DFT results

Calculations on the (110) surface of Hf3RuPd2 [P4/mmm] (6.8 Å film) with r2SCAN+SOC yield a work function of 4.0 eV.
With MGGAC, we obtain for the (001) surface plane of orthorhombic cadmium telluride (CdTe) [Pnma] (15.3 Å thick layer) a VBM depth below vacuum of 6.0 eV. In the lab, CdTe (F-43m) shows an ionisation energy of 5.7 eV.
Calculations on the trigonal GaSiO3 (11-20) surface [P-31m] (4.7 Å thick layer) with r²SCAN (remark: doubtful: the cells may differ in a second way, such as a distortion that only some of them made, so their differences needn't come from the stated change) yield an electron affinity (EA) of 3.5 eV.
Calculations on Mo2SnSe6 [Cm] with LDA yield a density of states within about 0.4 eV of the Fermi energy of 0.332 states/eV per atom.
Calculations on the tetragonal FeNi5 (110) surface [P4/mmm] (10.4 Å thick layer) with HSE06 (remark: doubtful: the run may have ended in a false, metastable or unconverged electronic or spin state) yield a maximum local spin moment of 3.381 μB.
With r2SCAN+D3(BJ), we obtain for neutral interstitial Hf (Hf_i) in hexagonal hafnium ditelluride (HfTe2) [P6_3mc] (24 atoms per supercell) a density of states within about 0.4 eV of the Fermi energy of 0.413 states/eV per atom.
With PBEsol, we obtain for MnFeTi3O8 [Cm] (remark: not the ground state) a V/N of 11 Å3/atom.
Calculations on monoclinic AgNCO [P2_1/m] with r²SCAN yield a calculated largest energy gap near the Fermi level of 3.359 eV and a calculated energy gap between occupied and unoccupied states of 3.359 eV.
With PBEsol, we obtain for the tetragonal Ti5Ru4Rh (110) surface [P4/mmm] (4.3 Å thick layer) a surface energy of 2.5 J m-2.
With r²SCAN, we obtain for orthorhombic Ba2VN3 [Cmce] a cell parameter a of 5.886 Å, a unit-cell parameter b of 11.58 Å and a unit cell dimension c of 12.99 Å. Experimentally, Ba2VN3 (Cmce) has a = 5.861, b = 11.463, c = 12.912 Å (powder X-ray diffraction, on the paper's own axes).
With AM05, we obtain for As substituting for P (site 3 of 3) in InAl2P3 [Cc] (1 in 24) (remark: doubtful: it includes the strain energy of another functional's geometry) a substitution energy of 0.2 eV.
Calculations on a Cd dopant on a Mg site (Cd_Mg) (12-fold site) in monoclinic Mg2ScCu [C2/m] (site fraction 1/16) with r²SCAN yield a cell parameter a of 6.341 Å, a unit-cell parameter b of 6.340 Å, a unit cell dimension c of 8.342 Å, a mean distance between the dopant and its 12 nearest neighbours of 3.175 Å and a volumetric strain based on volume per atom of -0.706 %.
With r²SCAN, we obtain for the (001) surface of Y4Ge2N [I4/mmm] (7.5 Å film) a density of states within about 0.2 eV of the Fermi energy of 0.713 states/eV per atom.
With HSE06, we obtain for Ru2CuAl3 [P4/nmm] a calculated E_g of 0.0 eV.
Calculations on hexagonal RuAl6Si2 [P-62m] with PET-OMAD-S (machine-learned potential) yield a ΔE_f of -0.2 eV per atom.
Calculations on a neutral vacancy on the Pd sublattice (V_Pd) (8-fold site) in trigonal Sr3Pd4Bi2Sb2 [P-3m1] (44-atom supercell, referenced to the pure elements) with MS-PBEl (remark: doubtful: it includes the strain energy of another functional's geometry) yield a ΔE_f of 0.6 eV.
Calculations on a film with its surfaces parallel to the (010) planes of Ni5Si (thickness ~11 Å, Pt replacing the outermost Ni atoms) with PBEsol yield a magnetic moment of 0.1 μ_B/atom.
With HSE06, we obtain for the (0001) surface of Zr2CuZn6 [P-3m1] (11.0 Å film) a calculated E_g of 0.0 eV.
With HSE06, we obtain for the orthorhombic La2HfZrPt2 (001) surface [Ibam] (9.3 Å thick layer) a work function of 3.0 eV.
With r²SCAN, we obtain for orthorhombic V2Ga3Si [Fdd2] a V/N of 16 Å3/atom.
With r²SCAN, we obtain for the (110) surface of CrAs2 [Cmc21] (8.8 Å film) (remark: doubtful) a work function of 4.2 eV.
Calculations on the orthorhombic Ta5W6Mo (001) surface [Immm] (6.8 Å thick layer) with HSE06 yield a work function of 4.9 eV.
Calculations on the trigonal Rb2LiIrH6 (11-20) surface [P-3m1] (5.9 Å thick layer) with HSEsol+SOC yield a VBM depth below vacuum of 4.4 eV.
With r²SCAN, we obtain for a neutral vacancy on the Al sublattice (V_Al) (site 1 of 5) in trigonal WMoAl10 [P312] (36-atom supercell, referenced to the pure elements) a ΔE_f of 2.1 eV.